Simulation summary

Crystal, Symmetry, Case, Functional, Cell volume per atom [Å³ per atom], experiment
intermetallic MnGa, Pm-3m, -, r²SCAN+rVV10, 14.1, -
potassium sodium vanadium oxide (KNa2VO4), I-42m, under 2.5 GPa, PET-OMat-S (machine-learned potential), 15.0, -
8H-silicon carbide, -, under 4 GPa, r²SCAN+D4, 10.1, "SiC (8-layer polytype, P63mc) at ambient pressure: volume = 10.34 Å³/atom (diffraction)"
ordered CoSi1.5Ge0.5, Pn-3m, -, PET-OMAD-S (machine-learned potential), 12.9, -
AcNaSeTe, R3m, -, PBEsol, 32.5, -
As2In5NP2, R3m, "biaxial ε∥ = -2.4%, (0001) plane", MACE-MPA-0 (machine-learned potential), 24.7, -
intermetallic TaVGa2, Amm2, "biaxial ε∥ = +1.6%, (001) plane", PBEsol, 15.4, -
intermetallic TaMo3, Cmcm, -, EAM (force field), 16.1, -